formula, symmetry, system, functional, calculated VBM–CBM gap [eV], experiment
PbGe2WO8, Cmm2, on the lattice of SnGe2WO8, DFT-PBEsol, 0.0, -
NbSn3S8, R-3m, -, revPBE, 0.0, -
KAlO2, Fd-3m, on the lattice of RbAlO2, vdW-DF-cx, 3.0, -
Ca2TiSiO6, P4/mmm, P4/mmm order with 33% unlike pairs, DFT-PBE, 1.8, -
WMoS4, -, "sheet, +3% uniaxial strain in its plane, at right angles to a shortest lattice vector, other dimensions held", DFT-PBEsol, 1.6, -
Sc4InN5, I4/m, -2.4% biaxial strain in the (100) plane, HSE03, 1.8, -
InGa3Sb4, Amm2, at 1 GPa, PBE+D3, 0.0, "Ga0.75In0.25Sb (alloy, F-43m) at ambient pressure: band gap 0.5 eV (polycrystal, 300 K, electrical and optical)"
PbSnSeTe, R3m, -, PW91, 0.3, -
Ge3Si, P3m1, -, HSEsol, 0.6, -
Au3In2, C2/m, on the lattice of Au3Cd2, r2SCAN+rVV10, 0.0, -
HgCdSTe, R3m, at 2 GPa, DFT-PBE, 0.0, -
TiSiO4, P2, -, PBEsol+U, 4.3, -
NbWSi2, Pmmm, at 3 GPa, DFT-PBEsol, 0.0, -
GaAs, F-43m, on the lattice of GaP, PBE+D3(BJ), 1.3, "unstrained GaAs (ZnS type, F-43m): band gap 1.35 eV (298 K)"
YSeH, P-6m2, -1.2% uniaxial strain along [11-20], DFT-PBEsol, 1.4, -
CsGeI3, R3m, -, GW (G₀W₀@PBE), 0.8, band gap 1.63 eV
Hf2ZrTiO8, I-42m, -, r2SCAN0, 6.1, -
ScGe2SbTe5, P3m1, at 0.5 GPa, DFT-PBE, 0.4, -
tetragonal BaTiO3, P4mm, -, DFT-HSE06, 3.3, band gap 3.3 eV (tetragonal)
Sn4S5Se3, R3m, -1.5% uniaxial strain along [1-100], HSE06@PBE, 1.2, "unstrained SnS1.25Se0.75 (alloy, P-3m1): optical gap 1.71 eV (300 K, piezoreflectance)"
CuBiS2, Amm2, -, vdW-DF-C09, 0.0, CuBiS2 (Pnma): band gap 1.65 eV
InScZnO4, R3m, "+1.6% biaxial strain in the (11-20) plane, other dimensions held", DFT-PBEsol, 1.6, -
Mo2N, R-3m, +1.5% uniaxial strain along [0001], DFT-PBEsol, 0.0, "unstrained Mo2N (phase not stated): band gap 0 eV (a metal, no gap)"
LuNi2Si2, I4/mmm, -1% biaxial strain in the (001) plane, DFT (LDA), 0.0, -
CdZnSeTe, P3m1, -, DFT-HSE06, 0.7, -
B2AlN3, Cm, -, DFT-r2SCAN, 5.0, -
CoCu, Pm-3m, -, vdW-DF-C09, 0.0, -
MgSc2V2Cd, Cmmm, "+2.4% biaxial strain in the (001) plane, other dimensions held", DFT-PBEsol, 0.0, -
Si4GeSn3, P2, -1% biaxial strain in the (001) plane, DFT-PBE, 0.0, -
YTaO4, P2_1, "+2.4% biaxial strain in the (001) plane, other dimensions held", HSE06@PBE, 5.0, unstrained YTaO4 (phase not stated): optical gap 5.0 eV (luminescence excitation spectrum)
LiScF4, R-3m, at 7.5 GPa, AM05, 5.8, -
WTaS2Se2, P3m1, -, vdW-DF2, 0.0, -